Computed values

According to r2SCAN meta-GGA, diamond cubic Sn has a unit-cell edge length a of 6.565 Å, a ρ of 5.573 g/cm3 and an average nearest-neighbor distance of 2.843 Å. In the lab, Sn (Fd-3m) shows a = 6.489 Å (diamond structure) and a density of 5769 kg/m³ (α (grey tin), cubic). According to WC, MgCd₂Zn₂O₅ in I4̄m2 (+1.6% equibiaxial strain in (001)) has a calculated energy band gap of 0.4 eV. At the r2SCAN meta-GGA level, In₂PbZnCl₆ in R3̄ shows a volume of 28 Å³ per atom. According to EAM (force field), Fe₆Pd₅Ni in Immm (remark: without LO-TO splitting) has a maximum zone-center phonon frequency (no LO-TO splitting) of 247 1/cm. At the r2SCAN meta-GGA level, ZnInPO in Pmc2₁ shows a longest P bond length in the first coordination shell of 2.522 Å. According to DFT (PBEsol), ZnMn2TiO6 in R3 (-1.5% biaxial strain in the (0001) plane) has a net spin moment of 0.2 μB/atom. At the PET-MAD-S 1.6+D3(BJ) (machine-learned potential) level, chrysene (C₁₈H₁₂) shows an E_form of 0.0 eV/atom. Experimentally, it has a formation enthalpy of 145 kJ/mol (298.15 K, combustion calorimetry). According to r2SCAN meta-GGA, Ni₅CuAl₄ in P4/mmm has a bulk elastic modulus of 180 GPa. At the optB88-vdW level, Ba₂GaO₃Br in P4/nmm shows a calculated energy band gap of 1.5 eV. According to Stillinger-Weber (force field), Cd₄ZnHgS₆ in P1 has a volume of 24 Å³ per atom. According to r2SCAN meta-GGA, Cd₄ZnSTeSe₃ in C2 (uniaxially strained by +2.4% along [010], zero transverse strain) has a strain energy Es of 2.887 meV/atom and a σ (uniaxial, tension positive) of 1.586 GPa. At the rVV10 level, C₆H₄INO₂ in P1̄ (P = 1.5 GPa) (remark: doubtful: two programs disagree under rVV10) shows a hole effective mass mh* harmonically averaged over directions of 1.323 m_e.